HgNa in No. 221, at 4 GPa
functional: LDA
N(E) within ~0.4 eV of E_F: 0.369 states/eV per atom

germanium(IV) selenide in No. 122, at 8 GPa
functional: r²SCAN
effective mass of electrons: 0.35 m₀

CuScS₂ in No. 166
functional: HSE
volume: 22 Å³/atom
expt.: CuScS2 (P3m1): volume = 18.40 Å³/atom (diffraction)

TiCo2Si6 in P-3m1
functional: r²SCAN
N(E) within ~0.2 eV of E_F: 0.337 states/eV per atom